[rev-vdW-DF2] CaCd2 (P6/mmm, #191): N(E) within ~0.4 eV of E_F = 0.570 states/eV per atom
[PBE] antiperovskite Sc3AlC (Pm-3m, #221): bulk modulus B_0 = 102 GPa
[LDA] TaNb3 (Fm-3m): N(E) within ~0.2 eV of E_F = 1.465 states/eV per atom, Fermi velocity averaged over the Fermi surface = 5.340 10⁵ m/s
[PBEsol] Na2AgInF6 (Fm-3m) (remark: without LO-TO splitting): highest optical phonon frequency at Γ = 514 cm^-1
[PBEsol] CaC2-type GdC2 (remark: not the ground state): frequency of the lowest Γ-point optical mode (negative values denote imaginary frequencies) = 313.2 cm^-1
[PBE] CaC2-I (I4/mmm, #139): unit-cell parameter a = 3.895 Å, cell length c = 6.398 Å, crystallographic density D_x = 2.194 g/cm3, average distance from each atom to its closest neighbor = 1.697 Å [measured: a = 3.89, c = 6.38 Å, density 2.22 g/cm³ (specific gravity)]
[HSE06@PBE] Te2MoO9 (P-3m1), at 9 GPa: calculated E_g^dir = 2.948 eV
[revTPSS] YSc3Al2N6 (P3m1, #156), P3m1 configuration, 25% heteroatomic pairs (remark: doubtful: it includes the strain energy of another functional's geometry): formation enthalpy = -1.62 eV atom⁻¹
[PBE+D3(BJ)] ordered WSe1.5Te0.5 (P3m1, #156): V/N = 20.8 Å3/atom
[PBE] Pt3PdSi4 (Pm, #6), -0.8% isotropic strain within the (001) plane: distance from palladium to the furthest atom in its first coordination sphere = 2.932 Å, out-of-plane strain normal to (001) = 0.779 %
[AM05] rocksalt YSb (Fm-3m, #225), using the YBi cell parameters (remark: without LO-TO splitting): highest optical phonon frequency at Γ = 149 cm^-1
[PBEsol] Sr2BiTaO6 (Pmm2), at 4 GPa: average electron effective mass = 1.32 mₑ
[r2SCAN] L11 NiCu (R-3m) (remark: doubtful): N(E) within ~0.2 eV of E_F = 0.792 states/eV per atom
[PET-OMat-S (machine-learned potential)] SC16 GaAs (Pa-3), at 4 GPa: V/N = 20.6 Å3/atom [measured: GaAs (F-43m) at ambient pressure: volume 22.59 Å³/atom (diffraction)]
[PBEsol] ordered Hf0.25Ti0.75O2 (I-42m, #121), using the HfZr3O8 cell parameters: average distance from each atom to its closest neighbor = 1.944 Å, ⟨d⟩ from the Ti site to its 4 NNs = 1.942 Å
[PBEsol] Fe3CoNi2 (P4/mmm, #123), -1% isotropic strain within the (001) plane: total magnetic moment per atom = 1.76 μB/atom